Simulation summary

| crystal | symmetry | system | expt. | functional | remark | result |
|---|---|---|---|---|---|---|
| ZrCoAs | F-43m | - | - | LDA | - | bulk modulus 178 GPa |
| cubic CeO2 | - | (001)-plane biaxial strain: +1.5% | - | r²SCAN | doubtful | mean electron mass 3.42 electron masses |
| HfRuNiSi2 | #119 | - | - | r²SCAN | - | resistivity times mean free path, ρλ (in the basal plane) 16.24 10⁻¹⁶ Ω m²; resistivity times mean free path, ρλ (along c) 8.964 10⁻¹⁶ Ω m²; Poisson's ratio (Hill average) 0.288; longitudinal speed of sound in a polycrystal 6.049 km/s; transverse speed of sound in a polycrystal 3.301 km/s; elastic Debye temperature 452.1 K |
| Pd | Fm-3m | -3% biaxial strain in the (001) plane, other dimensions held | - | GGA-PBE | - | resistivity times mean free path, ρλ (in the basal plane) 3.988 10⁻¹⁶ Ω m²; resistivity times mean free path, ρλ (along c) 4.014 10⁻¹⁶ Ω m²; energy relative to the unstrained cell 33.96 meV/atom; mean in-plane stress, positive in tension -12.87 GPa |
| c-BN | - | uniaxially strained by -3% along [110] | BN (hexagonal layered, P63/mmc): smallest direct gap 6.36 eV (film, 300 K, photocurrent excitation spectroscopy) | GW (G0W0 from PBE) | - | calculated smallest direct gap 10.53 eV |
| rocksalt BaS | #225 | (001)-plane biaxial strain: +0.8% | - | PBE+D3(BJ) | - | energy relative to the unstrained cell 1.493 meV/atom; mean in-plane stress, positive in tension 0.880 GPa |
| rocksalt TlI | - | - | - | GGA-PBE | - | shear modulus (Hill average) 5.95 GPa; Young's modulus (Hill average) 15.57 GPa; elastic constant C11 32.16 GPa; elastic constant C12 4.32 GPa; elastic constant C44 3.08 GPa |
| zincblende CuI | - | - | electron mass 0.3 m_e (quoted handbook value) | GGA-PBEsol | - | mean electron mass 0.14 electron masses |